First-principles data

compound	space group	system	functional	remark	result	lab value
K2SnTaO6	Fm-3m	-	r2SCAN meta-GGA	-	V/N 13.2 Å3/atom	-
CaPtSn	P4/nmm	-	MACE-MPA-0 (machine-learned potential)	-	V/N 25.1 Å3/atom	-
YAlO3	P3m1	-	GAM	-	V/N 13.2 Å3/atom	YAlO3 (P63/mmc): volume 12.34 Å³/atom (diffraction)
CaCu4In	F-43m	-	rMS-RPBEl	-	enthalpy of formation -0.15 eV atom⁻¹	-
K2PtS2	Immm	+1% (010) biaxial strain	M06	-	theoretical E_g 3.45 eV	-
beta-GaS	P63/mmc	-	PET-MAD-S 1.6+D3(BJ) (machine-learned potential)	-	lowest ω_opt(Γ) (< 0 if imaginary) 23.04 cm^-1	-
S	C2221	-	HSE06+D3	-	theoretical E_g 2.90 eV	S (Fddd): band gap 2.65 eV (298 K)
Ca6ZrSe8	Fm-3m	1 GPa	r2SCAN meta-GGA	-	static dielectric constant κ 12.1	-
In6AlP7	I-4m2	-	revM11	doubtful: the k-mesh, or the interpolation on it, may be too coarse	theoretical E_g 8.39 eV	-
Ca3At2I4	P-1	-	DFT-LDA	-	theoretical E_g 3.29 eV	-
KNa2Au3SbP	R3m	-	DFT-LDA	-	incompressibility 38 GPa	-
BiSb3O8	C2	-	PET-OMAD-S (machine-learned potential)	-	V/N 12.9 Å3/atom	-
TaNbW8Mo2	P-1	-	DFT (PBEsol)	-	V/N 15.9 Å3/atom	-
HfTi2Cu3	P-3m1	-	r2SCAN+D3(BJ)	-	net magnetic moment μ 0.47 μ_B/atom	-
RhZn2In	I-4m2	-	MACE-MPA-0 (machine-learned potential)	-	VRH shear modulus G 44.23 GPa; aggregate Young's modulus Y (VRH) 117.3 GPa; C11 149.9 GPa; C12 108.3 GPa; C13 81.88 GPa; C33 169.1 GPa	-
Li2O	Fm-3m	+6.75% shear strain between [001] and [110]	DFT (PBEsol)	-	static dielectric constant κ 7.6	unstrained Li2O (Fm-3m): static permittivity 6 (at 7-15 GHz, before irradiation, microwave cavity perturbation)